1. TaW3CN3 [Cm]: PET-OMAD-S (machine-learned potential) lowest zone-centre optic mode frequency (negative when imaginary) 63.59 cm⁻¹
2. perovskite BaSnO<sub>3</sub>: GW (G0W0 from PBE) calculated band gap E<sub>g</sub> 2.19 eV [experimental value: band gap 3.17 eV (cubic perovskite, single crystal, 5 K, optical absorption)]
3. PdAuSn<sub>2</sub> [P-3m1]: PBEsol DOS near E<sub>F</sub> (about ±0.2 eV) 0.344 states/eV per atom, avg. Fermi velocity v<sub>F</sub> 9.722 10⁵ m/s
4. InGaAl₂N₄ [P-42m], +4.5% (100) biaxial strain: PBEsol calculated band gap E<sub>g</sub> 1.64 eV
5. ZrNbCN [P4/mmm], -0.5% (001) biaxial strain: PBEsol cell parameter a 3.190 angstrom, cell parameter along the c axis 4.484 angstrom, density 7.649 g/cm³, mean nearest-neighbor separation 2.242 angstrom, minimum first-shell distance around Nb 2.242 angstrom, largest Nb–ligand distance in the first coordination shell 2.255 angstrom
6. TiCuAl4 [Amm2], +1% biaxial strain in the (001) plane, other dimensions held: LDA DOS near E<sub>F</sub> (about ±0.2 eV) 0.341 states/eV per atom
7. VTaC<sub>2</sub> [P4/mmm]: PBE formation enthalpy -0.53 eV atom⁻¹
8. W5S6Se4 [Cm], -1.6% biaxial strain in the (001) plane: r²SCAN+D3(BJ) hole conductivity effective mass (directional harmonic mean) 0.714 m0, strain-induced change in total energy 4.462 meV/atom, average of the two in-plane principal stresses (tension taken as positive) -2.414 GPa
9. Hf<sub>4</sub>WC<sub>5</sub> [R-3m]: r²SCAN+rVV10 DOS near E<sub>F</sub> (about ±0.2 eV) 0.174 states/eV per atom
10. InAlPAs [R3m]: PBEsol (remark: without LO-TO splitting) ω<sub>max</sub>(Γ) 414 cm⁻¹
11. YSmCuO<sub>4</sub> [I4mm]: MACE-MPA-0 (machine-learned potential) G<sub>VRH</sub> 56.48 GPa, Hill Young's modulus E<sub>H</sub> 150.0 GPa, elastic modulus C<sub>11</sub> 264.7 GPa, elastic modulus C<sub>12</sub> 140.6 GPa, elastic modulus C<sub>13</sub> 69.95 GPa, elastic modulus C<sub>33</sub> 236.7 GPa
12. In<sub>3</sub>PAs<sub>2</sub> [I-4m2], +3% (001) biaxial strain: LDA (remark: without LO-TO splitting) ω<sub>max</sub>(Γ) 296 cm⁻¹
13. Sr<sub>2</sub>PbNbO<sub>6</sub> [P4/mmm]: MACE-MPA-0 (machine-learned potential) G<sub>VRH</sub> 51.53 GPa, Hill Young's modulus E<sub>H</sub> 134.4 GPa, elastic modulus C<sub>11</sub> 176.9 GPa, elastic modulus C<sub>12</sub> 100.2 GPa, elastic modulus C<sub>13</sub> 58.41 GPa, elastic modulus C<sub>33</sub> 242.8 GPa
14. Heusler NbRu<sub>2</sub>Al, at 3 GPa: PBE DOS near E<sub>F</sub> (about ±0.2 eV) 0.079 states/eV per atom
15. KLiNb2O6 [C2], +0.8% biaxial strain in the (001) plane: r2SCAN cell parameter a 5.307 angstrom, lattice parameter b 9.700 angstrom, cell parameter along the c axis 5.475 angstrom, density 3.865 g/cm³, mean nearest-neighbor separation 2.024 angstrom, minimum first-shell distance around Nb 1.930 angstrom
16. ordered In<sub>0.5</sub>Al<sub>1.5</sub>O<sub>3</sub> [R3]: SevenNet-0 (machine-learned potential) lowest zone-centre optic mode frequency (negative when imaginary) 164.8 cm⁻¹